{"compound": "B8 MgTe", "system": "under uniaxial strain of -0.5% in the [11̄00] direction", "method": "DFT-PBEsol", "hole effective mass (harmonic mean over directions) [m_e]": 0.298, "total energy per atom referenced to zero strain [meV/atom]": 0.129, "tension-positive uniaxial stress [GPa]": -0.309}
{"compound": "HfMn2Sb2", "space_group": "I4/mmm", "method": "DFT-HSE06", "E_form [eV/atom]": -0.02}
{"compound": "Sc₃Ir₂Zn", "space_group": "No. 123", "method": "DFT-r2SCAN", "c33 [GPa]": 183.2, "c44 [GPa]": 83.27, "Poisson's ratio (Hill)": 0.267, "polycrystalline longitudinal sound velocity [km/s]": 4.927, "polycrystalline shear wave velocity [km/s]": 2.780, "θ_D from elastic constants [K]": 356.4}
{"compound": "SrTaNO2", "space_group": "P4mm", "method": "SevenNet-l3i5 (machine-learned potential)", "E_form [eV/atom]": -2.36}
{"compound": "Cs₂NaVClF₅", "space_group": "No. 107", "system": "↑↓↑↓ spin stacking of (110) planes", "method": "DFT-HSE06", "largest on-site spin moment [Bohr magnetons]": 1.866}
{"compound": "MgBeSnPbP₄", "space_group": "No. 39", "method": "PET-OMAD-S+D3(BJ) (machine-learned potential)", "bulk modulus [GPa]": 64}
{"compound": "V₃Se", "space_group": "No. 121", "system": "under uniaxial strain of +3% in the [001] direction", "method": "HISS", "density of electronic states g(E) within roughly 0.4 eV on either side of the Fermi level [states/eV per atom]": 0.446}
{"compound": "CrMn3Ni2", "space_group": "Amm2", "system": "+0.8% biaxial strain in the (001) plane", "method": "DFT-PBEsol", "theoretical band gap E_g [eV]": 0.00}
{"compound": "Co₅AgCu", "space_group": "No. 107", "method": "PET-OMat-S (machine-learned potential)", "c44 [GPa]": 94.14, "Poisson's ratio (Hill)": 0.320, "polycrystalline longitudinal sound velocity [km/s]": 5.120, "polycrystalline shear wave velocity [km/s]": 2.636, "θ_D from elastic constants [K]": 383.5}
{"compound": "ZnSiS", "space_group": "P3m1", "method": "rev-vdW-DF2", "theoretical band gap E_g [eV]": 0.00}
{"compound": "Zr₂NbB₄", "space_group": "No. 71", "method": "DFT-PBEsol", "theoretical band gap E_g [eV]": 0.00}
{"compound": "MoSi₂", "space_group": "No. 62", "method": "DFT-PBEsol", "density of electronic states g(E) within roughly 0.4 eV on either side of the Fermi level [states/eV per atom]": 0.112}
{"compound": "GaSbSe₃", "space_group": "No. 9", "method": "HSEsol", "theoretical smallest valence-to-conduction band gap at the same k-point [eV]": 1.354}
{"compound": "Sr₂ZrTaO₆", "space_group": "No. 225", "system": "uniaxially strained by -1.5% along [110], zero transverse strain", "method": "DFT-r2SCAN", "density of electronic states g(E) within roughly 0.2 eV on either side of the Fermi level [states/eV per atom]": 0.193, "total energy per atom referenced to zero strain [meV/atom]": 2.837, "tension-positive uniaxial stress [GPa]": -4.504}
{"compound": "Pb2CdS2Se", "space_group": "Immm", "method": "PET-MAD-S 1.6 (machine-learned potential)", "E − E(Imm2 ordering) [meV/atom]": 5.864}
{"compound": "Co₃Ni₄", "space_group": "No. 139", "system": "under uniaxial strain of +0.8% in the [001] direction", "method": "DFT-PBEsol", "cell parameter a [Å]": 2.431, "lattice constant c [Å]": 24.57, "mass per unit volume [g/cm^3]": 9.411, "average nearest-neighbor distance ⟨d_NN⟩ [Å]": 2.431, "shortest Co–X distance (X in the first shell) [Å]": 2.431, "first-shell Co bond distance (max.) [Å]": 2.450}
{"compound": "BaScAuTe₃", "space_group": "No. 63", "method": "DFT-PBEsol", "θ_D from elastic constants [K]": 179.5}
{"compound": "Ta₃Mn₂Ag", "space_group": "No. 123", "method": "PET-OMat-S (machine-learned potential)", "remark": "without LO-TO splitting", "highest-frequency Γ mode without LO–TO splitting [cm⁻¹]": 275}
{"compound": "Ca₂ScBiO₆", "space_group": "No. 225", "method": "DFT-HSE06", "cell volume per atom [Å³/atom]": 13.5}
{"compound": "cubic ReO3", "space_group": "Pm-3m", "method": "SG4", "bulk modulus [GPa]": 258, "observed": "bulk modulus 211 GPa (from measured elastic constants)"}
{"compound": "Ti₂CuAl", "space_group": "No. 11", "system": "under uniaxial strain of -1.2% in the [100] direction", "method": "PET-MAD-S 1.6 (machine-learned potential)", "total energy per atom referenced to zero strain [meV/atom]": 0.477, "tension-positive uniaxial stress [GPa]": -0.839}
{"compound": "Rh₄Co₅Ni", "space_group": "No. 187", "method": "DFT (LDA)", "net magnetic moment μ [Bohr magnetons per atom]": 0.55}
{"compound": "U₂Ir₂In", "space_group": "No. 127", "method": "DFT-r2SCAN", "remark": "doubtful", "cell volume per atom [Å³/atom]": 21.2}
{"compound": "ScBi₂SeS₃Cl", "space_group": "No. 8", "system": "(001) biaxial strain, ε = +1.5%", "method": "DFT-HSE06", "cell parameter a [Å]": 12.88, "unit-cell parameter b [Å]": 3.891, "lattice constant c [Å]": 9.608, "mass per unit volume [g/cm^3]": 5.398, "average nearest-neighbor distance ⟨d_NN⟩ [Å]": 2.695, "shortest Cl–X distance (X in the first shell) [Å]": 3.158}